Simulation summary

Within PBEsol, BeLiAs [P4/nmm, no. 129] (at the lattice parameters of LiBeP) is found to have a calculated band-gap energy of 0.92 eV.

CdPbSe2 [R-3m, no. 166] was studied in LDA, where its volume per atom equals 24.4 Å³/atom.

Within GW (G0W0 from PBE), rock-salt SrO [Fm-3m] is found to have a calculated band-gap energy of 4.90 eV. Experimentally, it has a band gap of 6.0 eV.

Within PET-OMat-S (machine-learned potential), O3-RhNaO2 ((11-20) plane strained biaxially by +3%, remaining dimensions unchanged) is found to have a strain-induced change in total energy of 15.43 meV/atom and an average in-plane stress (tensile positive) of 6.928 GPa.

Within r2SCAN, hexagonal La2O2S ((0001) in-plane biaxial strain of +3%) is found to have a directionally averaged hole effective mass (harmonic mean) of 2.048 mₑ, a strain-induced change in total energy of 18.17 meV/atom and an average in-plane stress (tensile positive) of 4.728 GPa.

NiB [Cmcm, no. 63] ((100) in-plane biaxial strain of -0.8%) was studied in PBEsol, where its volume per atom equals 7.8 Å³/atom. In the lab, unstrained NiB (Cmcm) shows a volume of 8.02 Å³/atom (diffraction).

sulvanite-type VCu3Se4 was studied in PBEsol (remark: doubtful), where its mean clamped-ion dielectric constant equals 8.770, its direction-averaged lattice contribution to the thermal conductivity at 300 K equals 7.236 W/(m K), its isotropic average of the lattice thermal conductivity tensor at 300 K in the absence of isotopic disorder equals 7.404 W/(m K) and its n_∞ (orientational average) equals 2.962. Measurements on VCu3Se4 (P-43m) find a thermal conductivity of 5.79 W/(m K) (295 K, home-made apparatus).

AgZr2 [I4/mmm, no. 139] ((001) in-plane biaxial strain of -0.75%) was studied in PBEsol, where its strain perpendicular to the (001) plane equals 1.158 %.

Within PET-OMAD-S (machine-learned potential), CsNa3I4 [Pm-3m] is found to have a Debye temperature from elastic wave velocities of 128.0 K.

Within r2SCAN, TaHfC2 [P4/mmm, no. 123] is found to have a Debye temperature from elastic wave velocities of 583.0 K.

Mg2BaAs2 [P-3m1, no. 164] (at the lattice parameters of BaMg2Sb2) was studied in GW (G0W0 from PBEsol), where its calculated band-gap energy equals 1.38 eV.

TiHfN2 [P-6m2, no. 187] (at the lattice parameters of HfZrN2) was studied in PBEsol, where its DOS near E_F (about ±0.2 eV) equals 0.315 states/eV per atom, its ħω_p (directional average) equals 3.832 eV, its basal-plane Drude plasma energy ħω_p equals 2.950 eV, its Drude ħω_p (c-axis component) equals 5.162 eV, its orientation-averaged ρλ product equals 15.98 10⁻¹⁶ Ω m² and its resistivity–mean free path product in the basal plane equals 26.20 10⁻¹⁶ Ω m².

Within PBEsol, rock salt MgO ((001) plane strained biaxially by +2.4%, remaining dimensions unchanged) is found to have a nearest-neighbor distance averaged over all atoms of 2.108 Å, a minimum distance from Mg to its nearest neighbors of 2.108 Å and a longest Mg bond length in the first coordination shell of 2.159 Å.

Ti [Fm-3m, no. 225] (at a pressure of 12 GPa) was studied in PBEsol, where its bulk resistivity at room temperature equals 31.0 μΩ cm. As measured, Ti (P63/mmc) at ambient pressure has a resistivity of 43.1 μΩ cm (295 K, ideal resistivity).

rock salt RbBr was studied in revPBE+D3(BJ), where its volume per atom equals 42.7 Å³/atom. As measured, it has a volume of 40.65 Å³/atom (diffraction).

cubic CdF2 (at a pressure of 10 GPa) was studied in WC, where its effective mass of electrons equals 0.37 mₑ. Experimentally, CdF2 (Fm-3m) at ambient pressure has an electron mass of 0.4 m_e.